Y3ZrIr4 in P4/mmm | PET-OMAD-S (machine-learned potential) | volume 18.9 Å³ per atom
MnFeCoGa in Pmm2, 2 + 2 superlattice | r2SCAN | net magnetic moment 1.82 μB per atom [observed: MnFeCoGa (F-43m): saturation moment per atom = 0.8 μB (5 K, SQUID magnetometry)]
ordered In0.5Ga0.5Se, isolated sheet, two monolayers in the same orientation, selenium above selenium | SCAN (remark: doubtful) | electron affinity 4.15 eV
Ca2LuGeN in P4/mmm, No. 123 | MVS | calculated band gap 0.00 eV
LuOBr, isolated sheet, bilayer, one layer rotated by 180°, Br directly above O | LDA | calculated band gap 3.62 eV
BaNiRuGe2 in I-4m2, No. 119 | SevenNet-0 (machine-learned potential) (remark: doubtful: it relaxed to a cell whose proportions differ from the given one's by over 8%) | formation energy -0.54 eV per atom
Pd2NiPtSi2 in P-4m2, No. 115, m/n superlattice, m = 1, n = 1 | PBEsol | volume 13.6 Å³ per atom
BaSrCaMg in Pmm2, No. 25, m/n superlattice, m = 3, n = 3 | MACE-MPA-0 (machine-learned potential) | formation energy -0.01 eV per atom
ZnGeP2 in R3m, No. 160 | LDA | calculated band gap 0.00 eV [observed: ZnGeP2 (I-42d): band gap = 2.2 eV]
AgCu in R-3m, No. 166 | r2SCAN | density 9.761 g/cm³ | mean distance to the nearest neighbour 2.708 Å | lattice constant a 2.777 Å | lattice constant c 13.10 Å | mean distance from Ag to its 12 nearest neighbours 2.743 Å [observed: AgCu (amorphous): density = 9.75 g/cm³ (metallic glass)]
BaCaCu2AsSb in Pmma, 1 + 1 superlattice | r2SCAN | formation energy -0.82 eV per atom
Sc2Se3, sheet | LDA | ionization potential 6.32 eV